Simulation summary

* rhombohedral Ba$_{2}$BiSbO$_{6}$, +0.5% biaxial strain parallel to (0001): HSE06 volume per atom 15.7 Å³/atom; vs experiment: unstrained Ba2BiSbO6 (R-3): volume = 15.66 Å³/atom (diffraction)
* Cd$_{3}$Be$_{2}$Se$_{5}$ (Imm2, orthorhombic): PBEsol volume per atom 23.1 Å³/atom
* Hf$_{2}$ZrGeO$_{8}$ (Pm, monoclinic): r2SCAN conduction-band effective mass 0.62 m_e
* Fe$_{5}$Ru$_{4}$Si$_{3}$ (Imm2, orthorhombic): r2SCAN mass per unit volume 8.682 g/cm3, avg. NN distance r$_{NN}$ 2.479 Å, unit cell dimension a 4.105 Å, unit-cell edge length b 12.30 Å, length of lattice vector c 5.814 Å, avg. NN distance at the Ru site (8 neighbors) 2.520 Å
* Cd2SnGeAs4 (Ama2): r2SCAN density of states within about 0.4 eV of the Fermi energy 0.185 states/eV per atom, ΔE relative to the I-42m configuration 31.82 meV per atom
* VPt2Se3Te3 (Cm): MS1 (remark: doubtful: it includes the strain energy of another functional's geometry) ΔE$_{f}$ -0.40 eV/atom
* In$_{4}$GaP$_{4}$As (I-4m2, tetragonal): mBEEF ΔE$_{f}$ -0.32 eV/atom
* Zr$_{3}$W (Immm, orthorhombic): PET-OMat-S (machine-learned potential) volume per atom 21.1 Å³/atom
* Fe$_{2}$Co$_{4}$Si$_{3}$Ge (Pmm2, orthorhombic), ε_[001] = -1%, uniaxial: PBEsol+DMFT largest long-lived d-shell local moment in the paramagnetic state 1.763 μ_B, largest unscreened (instantaneous) d-shell local moment 2.264 μ_B
* magnesium boron nitride (Mg$_{3}$BN$_{3}$) (P4/mmm, tetragonal), ε_[001] = +0.5%, uniaxial: HSE06 unit cell dimension a 3.074 Å, length of lattice vector c 7.899 Å, mass per unit volume 2.798 g/cm3, avg. NN distance r$_{NN}$ 1.752 Å, shortest N–neighbor distance in the first coordination shell 1.339 Å, largest N–ligand distance in the first coordination shell 2.173 Å; vs experiment: Mg3BN3 (tetragonal, high-pressure phase): density = 2.75 g/cm³
* Ba6Re2N6O (R-3): PET-OMat-S (machine-learned potential) compression modulus 46 GPa
* TaCo (P4/mmm, tetragonal), at the lattice parameters of TaPd: HSE06 density of states within about 0.2 eV of the Fermi energy 0.619 states/eV per atom, spin polarisation near the Fermi level 9.36 %, elastic stiffness constant C$_{11}$ 276.3 GPa, elastic stiffness constant C$_{12}$ 106.1 GPa, elastic stiffness constant C$_{13}$ 187.2 GPa, elastic stiffness constant C$_{33}$ -180.0 GPa